First-principles data

At the LDA (VWN) level, a sheet of InGaSSe shows a calculated electronic band gap of 1.2 eV.
According to DFT (LDA), tetragonal Co$_{4}$Nb$_{3}$Ti (P4/mmm, #123) (-1% isotropic strain within the (001) plane) has a DOS within ~0.2 eV of E$_{F}$ of 1.642 states/eV per atom and a maximum site-projected spin moment of 0.002 Bohr magnetons.
At the rigid-ion Morse (force field) level, trigonal MgSr$_{2}$BaGe$_{2}$O$_{8}$ (P$\bar{3}$m1, #164) (-4.5% isotropic strain within the (0001) plane) shows a volume of 13 Å^3/atom.
According to CHGNet 0.3.0 (machine-learned potential), rhombohedral ZnGaInO$_{4}$ (R3m, #160) has a lowest q = 0 optical phonon frequency ν$_{opt}$ (minus sign if imaginary) of 80.41 cm-1.
According to PBE0@PBE, orthorhombic ordered Sn$_{0.25}$Ge$_{0.25}$Si$_{0.5}$O$_{2}$ (Immm, #71) has a calculated electronic band gap of 5.3 eV.
According to DFT-PBE, orthorhombic AuNaSe (Cmme, #67) has a ρ of 4.953 g/cc, an average nearest-neighbour interatomic distance of 2.542 Å, a lattice parameter a of 8.018 Å, a unit-cell parameter b of 10.14 Å, a lattice parameter c of 4.931 Å and a mean bond length between the Na site and its 4 nearest neighbours of 3.383 Å.
At the DFT-PBE level, W3FeNi2B (Fd-3m) shows a heat of formation of 0.0 eV atom⁻¹.
At the LAK level, cubic TiFeLaSrO$_{6}$ (F$\bar{4}$3m, #216) (-1.5% [111] uniaxial strain) shows a DOS within ~0.2 eV of E$_{F}$ of 0.535 states/eV per atom, a spin polarization ratio near the Fermi energy of -35.40 % and a maximum site-projected spin moment of 2.281 Bohr magnetons.
According to DFT-r2SCAN, trigonal ordered AlP$_{0.5}$As$_{0.5}$ (P3m1, #156) (+1.5% isotropic strain within the (0001) plane) has a lattice parameter a of 4.003 Å, a lattice parameter c of 19.18 Å, a ρ of 2.992 g/cc, an average nearest-neighbour interatomic distance of 2.410 Å, a shortest center-to-vertex distance in the Al coordination polyhedron of 2.375 Å and a maximum distance from Al to its first-shell neighbors of 2.458 Å.
According to DFT-PBE, PdCoSe2 (R-3m) (+1.2% biaxial strain in the (0001) plane) has a DOS within ~0.2 eV of E$_{F}$ of 0.916 states/eV per atom, a ⟨v$_{F}$⟩ of 2.404 10⁵ m/s, a total energy per atom referenced to zero strain of 1.802 meV/atom and an average in-plane stress (tensile positive) of 1.263 GPa.
According to DFT-PBEsol, Fe2CoNi (P4/mmm) (at 2.5 GPa) has a total magnetic moment per atom of 1.9 μB/atom.
According to CHGNet 0.3.0 (machine-learned potential), orthorhombic TiSO$_{5}$ (Pnma, #62) (-1% [010] uniaxial strain) has a total energy per atom referenced to zero strain of 0.428 meV/atom and an applied uniaxial stress (σ > 0 for tension) of -0.979 GPa.
At the DFT-PBE level, orthorhombic ordered Cd$_{0.25}$Zn$_{0.75}$ (Pmm2, #25) (-1.6% [010] uniaxial strain) shows a volume of 17 Å^3/atom.
At the DFT-r2SCAN level, monoclinic ordered Sn$_{0.4}$Si$_{0.6}$ (C2/m, #12) (sheared by +1.2% between the [001] and [010] axes) shows an average nearest-neighbour interatomic distance of 2.453 Å, a shortest center-to-vertex distance in the Sn coordination polyhedron of 2.570 Å and a maximum distance from Sn to its first-shell neighbors of 2.798 Å.
In experiments on unstrained SiO2 (P42/mnm), the optical gap is 8.75 eV (single crystal, 290 K, optical absorption threshold). At the DFT (LDA) level, α-quartz SiO2 (P3221) (-1.2% uniaxial strain along [0001]) shows a calculated min. direct gap of 5.812 eV.
At the DFT-PBEsol level, rhombohedral RuSc$_{2}$LaO$_{6}$ (R3, #146) (sheared by +4.5% between the [0001] and [1$\bar{1}$00] axes) shows an average nearest-neighbour interatomic distance of 2.056 Å, a shortest center-to-vertex distance in the Ru coordination polyhedron of 2.010 Å and a maximum distance from Ru to its first-shell neighbors of 2.196 Å.
According to PET-MAD-S 1.6 (machine-learned potential), orthorhombic Sn$_{2}$Cu$_{3}$Ag$_{3}$ (Pmm2, #25) has a lowest q = 0 optical phonon frequency ν$_{opt}$ (minus sign if imaginary) of 46.00 cm-1.
Measurements on ZnO (adamantine, P63mc) find a band gap of 3.3 eV (300 K). At the HSE03 level, rock-salt ZnO (Fm$\bar{3}$m, #225) shows a calculated electronic band gap of 2.2 eV.
According to SevenNet-0 (machine-learned potential), monoclinic Nb$_{2}$VHfN$_{4}$ (P2/m, #10) has a lowest q = 0 optical phonon frequency ν$_{opt}$ (minus sign if imaginary) of -125.8 cm-1.
At the DFT-PBE level, tetragonal ordered Hf$_{0.75}$Zr$_{0.25}$Se$_{2}$ (P$\bar{4}$m2, #115) shows a lowest q = 0 optical phonon frequency ν$_{opt}$ (minus sign if imaginary) of -53.75 cm-1.
According to rev-vdW-DF2, O3-NaScO2 (R-3m) (+4.5% biaxial strain in the (0001) plane, other dimensions held) has a total energy per atom referenced to zero strain of 45.39 meV/atom and an average in-plane stress (tensile positive) of 12.60 GPa.
At the SCAN level, trigonal WTaS$_{3}$Se (P3m1, #156) shows a DOS within ~0.2 eV of E$_{F}$ of 0.413 states/eV per atom.
At the PBEsol+SOC level, cubic Rh$_{3}$Mo (Pm$\bar{3}$m, #221) (remark: doubtful: it includes the strain energy of another functional's geometry) shows a heat of formation of -0.2 eV atom⁻¹.
According to PET-OMat-S (machine-learned potential), monoclinic ZnHg$_{4}$CdTe$_{6}$ (Cm, #8) has a bulk modulus B$_{0}$ of 34 GPa.